Calculated properties

[DFT (PBEsol)] NaSn5 [P-42_1m]: volume per atom = 29 Å³ per atom
[PET-MAD-S 1.6 (machine-learned potential)] ZrCrO5 [Pm]: volume per atom = 12 Å³ per atom
[DFT (PBE)] Au4OS [P-43m]: volume per atom = 21 Å³ per atom
[PET-MAD-S 1.6 (machine-learned potential)] rorisite (CaFCl), biaxial ε∥ = +1.2%, (100) plane: volume per atom = 17 Å³ per atom [measured: unstrained CaFCl (P4/nmm): volume = 17.23 Å³/atom (diffraction)]
[DFT (PBEsol)] Hf2ZrNbO8 [Amm2], -0.5% biaxial strain in the (010) plane: volume per atom = 11 Å³ per atom
[rVV10] GaAl5N5As [P3m1]: volume per atom = 13 Å³ per atom
[vdW-DF] HfMoPt8 [P-1], -1.2% uniaxial deformation along [001]: volume per atom = 17 Å³ per atom
[rigid-ion Morse (force field)] cubic nickel oxide, biaxial ε∥ = -2%, (110) plane: volume per atom = 9 Å³ per atom [measured: unstrained NiO (Fm-3m): volume = 9.12 Å³/atom (diffraction)]
[PET-OMAD-S+D3(BJ) (machine-learned potential)] CdZn3O4 [P3m1], +3% uniaxial deformation along [0001]: volume per atom = 13 Å³ per atom
[MACE-MPA-0 (machine-learned potential)] ScTaO4 [P21]: volume per atom = 11 Å³ per atom
[r²SCAN+SOC] ThGa [Cmcm]: volume per atom = 26 Å³ per atom [measured: ThGa (Pnma): volume = 25.58 Å³/atom (diffraction)]
[DFT-LDA] CoPt2Ni2Si4 [P3m1], -1% uniaxial deformation along [0001]: volume per atom = 13 Å³ per atom
[PET-OMat-S (machine-learned potential)] MnFe2Pt4Ni5 [P4mm], +3% uniaxial deformation along [001]: volume per atom = 13 Å³ per atom
[PET-MAD-S 1.6 (machine-learned potential)] tantalum dioxyfluoride [P4_2/mmc], biaxial ε∥ = -1.6%, (100) plane: volume per atom = 15 Å³ per atom
[GFN1-xTB (tight binding)] In2PAs [R3m]: volume per atom = 27 Å³ per atom
[MS2] CaPbSn2O6 [P4/mmm]: volume per atom = 13 Å³ per atom
[PET-MAD-S 1.6 (machine-learned potential)] LiNbO3-type lithium tantalate: volume per atom = 10 Å³ per atom [measured: volume = 10.57 Å³/atom (293 K, diffraction)]
[LAK] CoNi2GeSi2 [Pm], biaxial ε∥ = +3%, (001) plane: volume per atom = 12 Å³ per atom
[SevenNet-l3i5 (machine-learned potential)] Hf3Zr3O2 [C2], +1% biaxial strain in the (001) plane: volume per atom = 18 Å³ per atom
[EAM (force field)] FeNi [R-3m]: volume per atom = 11 Å³ per atom [measured: FeNi (P4/mmm): volume = 11.49 Å³/atom (diffraction)]
[Stillinger-Weber (force field)] Cd3ZnTe4 [P3m1]: volume per atom = 32 Å³ per atom
[PET-OMAD-S (machine-learned potential)] Mg2ZnO3 [Immm], biaxial ε∥ = -0.8%, (010) plane: volume per atom = 9 Å³ per atom
[LAK] HZO [P-4m2], biaxial ε∥ = -1.5%, (100) plane: volume per atom = 11 Å³ per atom
[DFT (r2SCAN)] MgCdTe2 [P4/mmm], -1.5% uniaxial deformation along [001]: volume per atom = 27 Å³ per atom